wurtzite BP [P63mc, No. 186], +0.8% uniaxial strain along [11-20] by GFN1-xTB (tight binding) (remark: without LO-TO splitting) => highest zone-center phonon 786 cm⁻¹; vs lab value: unstrained BP (zinc blende, F-43m): highest zone-centre phonon 794 cm⁻¹ (300 K, Raman scattering)
Mg6GaSn [P4/mmm, No. 123] by HSE06 => calculated band gap 0.00 eV
Sc4MgAg [P4/mmm, No. 123] by r2SCAN+SOC => formation energy -0.08 eV per atom
YTiZr [P3m1, No. 156] by PBEsol+DMFT => largest lasting moment of a d shell in the paramagnet 0.346 μB, largest instantaneous moment of a d shell 1.698 μB, mass enhancement of the quasiparticles 1.160
CaCuSi2 [P63/mmc] by HSE06 (remark: doubtful: the k-mesh, or the interpolation on it, may be too coarse) => density of states within about 0.2 eV of the Fermi level 0.222 states/eV per atom
ordered AlAs0.75Sb0.25 [P3m1, No. 156] by PBEsol => transverse speed of sound in a polycrystal 2.995 km/s, elastic Debye temperature 342.7 K
Li3PS3 [R3m, No. 160] by HSE06 => calculated smallest direct gap 3.774 eV
chalcopyrite CuGaTe2, -1.5% uniaxial strain along [110] by PBEsol+D3(BJ) => energy relative to the unstrained cell 1.423 meV/atom, uniaxial stress, positive in tension -1.163 GPa
TiPtSi [F-43m, No. 216] by r2SCAN => bulk modulus 180 GPa
MgZn5Se4Te2 [P31m, No. 157] by r2SCAN+D3(BJ) => electron effective mass 0.16 electron masses
VP2 [C2/m, No. 12] by PET-MAD-S 1.6 (machine-learned potential) (remark: without LO-TO splitting) => highest zone-center phonon 425 cm⁻¹
K3Ta2SbO9 [P-3m1, No. 164] by MACE-MPA-0 (machine-learned potential) => lowest optical phonon at the zone centre (negative if imaginary) 142.2 cm⁻¹
Fe5Al4Si [P4/mmm], -1.5% biaxial strain in the (110) plane by PET-OMat-S (machine-learned potential) (remark: without LO-TO splitting) => highest zone-center phonon 385 cm⁻¹
Y3Au2Ga [P4/mmm, No. 123] by HSE06 => density of states within about 0.2 eV of the Fermi level 0.416 states/eV per atom
AgGaAl5 [P4/mmm] by LDA (remark: doubtful: it includes the strain energy of another functional's geometry) => formation energy 0.05 eV per atom
antiperovskite Sc3InN, -3.6% uniaxial strain along [110] by r2SCAN => density of states within about 0.2 eV of the Fermi level 0.462 states/eV per atom, energy relative to the unstrained cell 16.42 meV/atom, uniaxial stress, positive in tension -8.521 GPa